First-principles data

1. gamma′-trinickel aluminide (space group No. 221): DFT-PBEsol lattice constant a 3.519 Å, density 7.739 g/cm³, mean distance to the nearest neighbour 2.488 Å; vs experimental value: a = 3.57 Å (property table), density 7.5 g/cm³
2. ZrVSe4 (space group P4/mmm): DFT-PBEsol lattice constant a 4.469 Å, lattice constant c 6.347 Å, density 5.999 g/cm³, mean distance to the nearest neighbour 2.714 Å
3. Cl$_2$Cu$_2$Mg$_3$O$_4$ (space group No. 139), external pressure of 12 GPa: DFT (r2SCAN) lattice constant a 3.686 Å, lattice constant c 18.16 Å, density 4.508 g/cm³, mean distance to the nearest neighbour 2.092 Å, shortest distance from Mg to its first shell of neighbours 2.265 Å, longest distance from Mg to its first shell of neighbours 2.314 Å
4. K$_5$NaSe$_3$ (space group No. 189): DFT (r2SCAN) lattice constant a 8.931 Å, lattice constant c 4.739 Å, density 2.310 g/cm³, mean distance to the nearest neighbour 3.074 Å
5. C$_3$Ge$_2$Si$_4$Zr (space group No. 160), external pressure of 8 GPa: DFT (LDA) lattice constant a 3.220 Å, lattice constant c 46.10 Å, density 4.632 g/cm³, mean distance to the nearest neighbour 2.003 Å, mean distance from the Zr site to its 3 nearest neighbours 2.095 Å
6. chromic anhydride (space group No. 40): r²SCAN+D3(BJ) lattice constant a 5.722 Å, lattice constant b 8.299 Å, lattice constant c 4.691 Å, density 2.981 g/cm³; vs experimental value: a = 5.743, b = 8.557, c = 4.789 Å (diffraction, on the paper's own axes), density 2.81 g/cm³ (orthorhombic)
7. tantalum dioxide fluoride (space group No. 131), external pressure of 4.5 GPa: DFT-PBE lattice constant a 3.946 Å, lattice constant c 7.718 Å, density 6.411 g/cm³, mean distance to the nearest neighbour 1.951 Å, shortest distance from Ta to its first shell of neighbours 1.929 Å, longest distance from Ta to its first shell of neighbours 1.973 Å
8. ordered WSe$_{0.5}$Te$_{1.5}$ (space group No. 156), P3m1 ordered phase, 7% dissimilar pairs: rVV10 lattice constant a 3.533 Å, lattice constant c 13.99 Å, density 9.105 g/cm³, mean distance to the nearest neighbour 2.708 Å
9. Ge$_4$Ni$_2$PdPt (space group No. 6): DFT-PBE lattice constant a 5.610 Å, lattice constant b 3.607 Å, lattice constant c 6.066 Å, density 9.597 g/cm³, mean distance to the nearest neighbour 2.445 Å, β of the conventional cell 90.06 °
10. Ge$_2$PbSn (space group No. 160), +1% uniaxial strain parallel to [0001]: DFT-PBE lattice constant a 4.457 Å, lattice constant c 22.10 Å, density 6.174 g/cm³, mean distance to the nearest neighbour 2.720 Å, shortest distance from Pb to its first shell of neighbours 2.756 Å, longest distance from Pb to its first shell of neighbours 2.792 Å
11. AgAlCaLi (space group No. 216): DFT-PBEsol lattice constant a 6.751 Å, density 3.926 g/cm³, mean distance to the nearest neighbour 2.923 Å
12. w-BN (space group P63mc), +3% uniaxial strain along [0001]: DFT-PBEsol lattice constant a 2.539 Å, lattice constant c 4.331 Å, density 3.409 g/cm³, mean distance to the nearest neighbour 1.562 Å, shortest distance from N to its first shell of neighbours 1.562 Å, longest distance from N to its first shell of neighbours 1.624 Å; vs experimental value: unstrained BN (wurtzite, P63mc): a = 2.55 Å (300 K), density 3.49 g/cm³ (296 K)